First-principles data

monoclinic La1 Lu1 O3 [P21/m, #11], -1% biaxial strain in the (001) plane by DFT (PBE) → calculated E_gap 3.77 eV; vs measured: La1 Lu1 O3 (Pnma): optical gap 5.6 eV (at an unstated temperature, on a single crystal)